When WTe2 (1T' monolayer, Pmn21) is measured, the band gap is 0.06 eV (monolayer, film, doped, ARPES). With HSE06 hybrid DFT, we obtain for 2H-WTe2 (P63/mmc) a calculated VBM–CBM gap of 1.24 eV.
With r2SCAN+rVV10, we obtain for LaSr2O3 (Immm) a calculated VBM–CBM gap of 0.00 eV.
Experiment gives NaVO3 (C2/c) a band gap of 3.1 eV (powder, 295 K, diffuse reflectance). Calculations on NaVO3 (sodium metavanadate) (R3c) with DD-r2SCANH yield a calculated VBM–CBM gap of 3.91 eV.
Calculations on In2AsP (P-4m2) with HSE06 hybrid DFT yield a calculated VBM–CBM gap of 0.89 eV.
Experimentally, CaTiO3 (Pnma) has a band gap of 3.5 eV (powder). With DD-r2SCANH, we obtain for perovskite calcium titanate (Pnma) a calculated VBM–CBM gap of 4.32 eV.
Calculations on GaZnLiO3 (Cmc21) with HSE06 hybrid DFT yield a calculated VBM–CBM gap of 2.81 eV.
With HSE06 hybrid DFT, we obtain for NbSnO4 (Cm) a calculated VBM–CBM gap of 1.89 eV.
With revTPSS, we obtain for LaSr2 (P4/nmm) a calculated VBM–CBM gap of 0.00 eV.